Formula  Space group  System  Theory  Remark  Result  experimental value
Al3As2PO12  C2  -  DFT (PBE)  -  lattice constant a 8.802 Å; b-axis lattice constant 5.154 Å; c-axis length 11.36 Å; D_calc 2.925 g cm⁻³; average distance from each atom to its closest neighbor 1.667 Å; lattice angle β of the conventional cell 90.35 deg  -
SrCaZr2O6  Fm-3m  -  DFT (PBEsol)  -  formation energy per atom -3.3 eV atom⁻¹  -
Ca2Pb3SnSb2  P-4m2  +0.75% shear strain between [110] and [001]  PET-OMAD-S (machine-learned potential)  -  strain energy 0.096 meV/atom; shearing stress 0.154 GPa  -
ordered AlAs0.25P0.75  P-43m, cubic  -  SevenNet-0 (machine-learned potential)  -  formation energy per atom -0.6 eV atom⁻¹  -
O6Pb2ScTa  Pmm2, orthorhombic  +0.5% biaxial strain in the (001) plane  MACE-MPA-0 (machine-learned potential)  -  strain energy 0.485 meV/atom; mean biaxial stress (tension positive) 1.088 GPa  -
defect chalcopyrite CdAl2S4  I-4  +1.2% biaxial strain in the (110) plane  r2SCAN meta-GGA  doubtful  harmonic mean of the directional hole effective masses 1.545 m_0  -
CdSe6Zn5  P3m1, trigonal  -  DFT-LDA  -  bulk modulus 68 GPa  -
ZB AsGa  -  -1.5% biaxial strain in the (110) plane  MACE-MPA-0 (machine-learned potential)  -  strain energy 4.491 meV/atom; mean biaxial stress (tension positive) -2.069 GPa  -
MgLa2Ge2  P4/mbm  -1% uniaxial strain along [110]  DFT (PBEsol)  -  ⟨ε⊥⟩ 0.203 %  -
La4Rh3  I-43d, cubic  +0.5% biaxial strain in the (110) plane  r2SCAN meta-GGA  -  V/N 26 A^3/atom  unstrained La4Rh3 (I-43d): volume = 25.70 Å³/atom (diffraction)
GaAl2PAs2  Imm2  -  PBE+D4  doubtful: it includes the strain energy of another functional's geometry  formation energy per atom -0.4 eV atom⁻¹  -
Cl2Co  -  free-standing 2D crystal, +2% uniaxial strain in its plane, at right angles to a shortest lattice vector, other dimensions held  r2SCAN meta-GGA  -  EA 5.4 eV  -
B4CoFePt2  Pm, monoclinic  +1.6% biaxial strain in the (100) plane  DFT-LDA  -  lattice constant a 3.765 Å; b-axis lattice constant 3.068 Å; c-axis length 6.397 Å; D_calc 12.32 g cm⁻³; average distance from each atom to its closest neighbor 1.943 Å; min. B–1NN distance 1.812 Å  -
BiCl2CuS  Cmcm, orthorhombic  +2% uniaxial strain along [100], other dimensions held  DFT-LDA  -  conduction-band effective mass 0.36 m_0  -
Ru2Ge3  P-4c2  -  DFT (PBEsol)  -  V/N 15 A^3/atom  volume = 14.76 Å³/atom (diffraction)
ordered Sn0.5Si1.5Ge3Pb  P31m, trigonal  -2.4% biaxial strain in the (0001) plane, other dimensions held  DFT (PBEsol)  without LO-TO splitting  highest Γ-point phonon frequency 364 cm⁻¹  -
Hf2TiN3  P-3m1  -4.5% biaxial strain in the (0001) plane  vdW-DF-cx  -  near-Fermi-level density of states (DOS, window half-width ≈ 0.2 eV) 0.313 states/eV per atom  -
Na2GeO3  Cmc21  at 20 GPa  AM05  -  V/N 10 A^3/atom  Na2GeO3 (Cmc21) at ambient pressure: volume = 13.83 Å³/atom (diffraction)
CPbSiSn  P3m1, trigonal  -  DFT (PBEsol)  -  formation energy per atom 0.5 eV atom⁻¹  -
BaHfFe2Si2  P4mm  -  DFT (PBE)  -  elastic stiffness constant C33 69.54 GPa; elastic stiffness constant C44 23.07 GPa  -
2H-CSi  -  -  PW91+SOC  -  calculated energy gap 2.3 eV  band gap = 3.2 eV (2H)
ZrMoN2  R-3m  -  PET-OMat-S (machine-learned potential)  -  V/N 11 A^3/atom  -
As4NiSnZr10  I422, tetragonal  -  DFT (PBE)  -  formation energy per atom -0.8 eV atom⁻¹  -
AlBrCuI3  Cm, monoclinic  at 0.5 GPa  DFT-LDA  -  V/N 28 A^3/atom  -
Ba4O6Pd  R-3c, rhombohedral  +1.6% biaxial strain in the (10-10) plane  r2SCAN meta-GGA  doubtful  conduction-band effective mass 2.29 m_0  -
ordered CdSe0.5S0.5  P-4m2, tetragonal  +2% uniaxial strain along [100], other dimensions held  DFT (PBE)  -  conduction-band effective mass 0.09 m_0  -
CuMgO2  P-6m2  -  MACE-MPA-0 (machine-learned potential)  -  V/N 11 A^3/atom  -
YScN2  P4/mmm  -  DFT (PBEsol)  -  lowest zone-centre optic mode frequency (negative when imaginary) -129.8 cm⁻¹  -
CrGeTe3  -  free-standing 2D crystal  rSCAN  -  ionization energy 5.1 eV  -
cubic MgO6Pb2Te  -  +1.5% biaxial strain in the (001) plane  DFT (PBEsol)  -  V/N 13 A^3/atom  unstrained MgO6Pb2Te (Fm-3m): volume = 12.72 Å³/atom (diffraction)
MnO2  P4_2nm, tetragonal  +1.5% biaxial strain in the (001) plane  r2SCAN meta-GGA  doubtful  calculated energy gap 1.0 eV  unstrained MnO2 (β, P42/mnm): band gap = 0.26 eV
In2Ga2AlN5  C2221  +1% uniaxial strain along [010], other dimensions held  TASK  -  conduction-band effective mass 0.16 m_0  -